Ba4Ta2O9 (P63/m): theory against experiment

Volume: calculated: GGA-PBEsol 17.37 Å³/atom; optPBE-vdW 18.06 Å³/atom; MACE-MPA-0+D3(BJ) (machine-learned potential) 18 Å³/atom; r²SCAN 17.72 Å³/atom; r2SCAN+D3(BJ)-ATM 17.57 Å³/atom; SevenNet-l3i5 (machine-learned potential) 18.32 Å³/atom; r2SCANh 17.64 Å³/atom; PET-OMAD-S (machine-learned potential) 17.54 Å³/atom; SCAN 17.61 Å³/atom; PET-MAD-S 1.6 (machine-learned potential) 17.7 Å³/atom; HSE 17.7 Å³/atom; r2SCAN+rVV10 17.47 Å³/atom | experiment: 17.83 Å³/atom (diffraction)
Lattice constant c: calculated: r²SCAN 16.53 Å; GGA-PBEsol 16.45 Å; HSE 16.5 Å | experiment: 16.128 Å (diffraction)
Lattice constant a: calculated: r²SCAN 6.095 Å; GGA-PBEsol 6.047 Å; HSE 6.093 Å | experiment: 6.189 Å (diffraction)